{"formula": "MgAl7P7Te", "sg": "Pmc21", "xc": "r2SCAN meta-GGA", "V/N [Å³ per atom]": 21.9}
{"formula": "Ba2NbSbO6", "sg": "R3", "xc": "r2SCAN meta-GGA", "V/N [Å³ per atom]": 16.4}
{"formula": "Cs2FeCrCl6", "sg": "C2/m", "xc": "r2SCAN+U", "V/N [Å³ per atom]": 28.5}
{"formula": "Li2Ag2O3", "sg": "I-4m2", "xc": "r2SCAN meta-GGA", "V/N [Å³ per atom]": 11.8}
{"formula": "Be10O7N2", "sg": "R3m", "xc": "DFT (PBE)", "V/N [Å³ per atom]": 7.0}
{"formula": "ThCI", "sg": "C2/m", "xc": "r2SCAN meta-GGA", "V/N [Å³ per atom]": 27.9}
{"formula": "CdIBr", "sg": "R3m", "xc": "r2SCAN+D4", "V/N [Å³ per atom]": 33.0}
{"formula": "Tb2PdAl3", "sg": "Pmna", "xc": "DFT (PBE)", "V/N [Å³ per atom]": 19.8}
{"formula": "Cs2MnS4", "sg": "Iba2", "xc": "r2SCAN meta-GGA", "V/N [Å³ per atom]": 31.1}
{"formula": "KNbF6", "sg": "P-31c", "xc": "r2SCAN meta-GGA", "V/N [Å³ per atom]": 21.6, "experimental value": "KNbF6 (P-4c2): volume = 16.85 Å³/atom (diffraction)"}
{"formula": "La2TeI2", "sg": "R-3m", "xc": "rev-vdW-DF2", "V/N [Å³ per atom]": 38.2}
{"formula": "NbMoO5", "sg": "P-1", "xc": "r2SCAN meta-GGA", "V/N [Å³ per atom]": 13.8}
{"formula": "NiSb2O4", "sg": "P42/mbc", "xc": "r2SCAN+U+rVV10", "V/N [Å³ per atom]": 14.8, "experimental value": "volume = 14.79 Å³/atom (diffraction)"}
{"formula": "W5SiB2", "sg": "I4/mcm", "xc": "r2SCAN meta-GGA", "V/N [Å³ per atom]": 12.6}
{"formula": "MoP3S2", "sg": "P-3m1", "xc": "r2SCAN+rVV10", "V/N [Å³ per atom]": 19.6}
{"formula": "YMn2PdO6", "sg": "Immm", "xc": "r2SCAN meta-GGA", "V/N [Å³ per atom]": 10.4}
{"formula": "V2MoB6", "sg": "P6/mmm", "xc": "DFT (PBE)", "V/N [Å³ per atom]": 8.2}
{"formula": "Rb3NiO3", "sg": "P42nm", "xc": "r2SCAN meta-GGA", "V/N [Å³ per atom]": 23.3}
{"formula": "PrLuO3 perovskite", "xc": "DFT (PBE)", "V/N [Å³ per atom]": 14.8}
{"formula": "CrNbF6", "sg": "P-1", "xc": "r2SCAN+U", "V/N [Å³ per atom]": 14.4, "experimental value": "CrNbF6 (I4/mmm): volume = 16.22 Å³/atom (293 K, diffraction)"}
{"formula": "ZnMnSe2", "sg": "Pmc21", "xc": "r2SCAN+rVV10", "V/N [Å³ per atom]": 23.5}
{"formula": "BaSrTiGeO6", "sg": "R3m", "xc": "r2SCAN meta-GGA", "V/N [Å³ per atom]": 11.9}
{"formula": "BaYFe4O7", "sg": "C2", "xc": "r2SCAN+U", "V/N [Å³ per atom]": 13.8}
{"formula": "Hf2TaNi4", "sg": "I4/mmm", "xc": "r2SCAN meta-GGA", "V/N [Å³ per atom]": 14.7}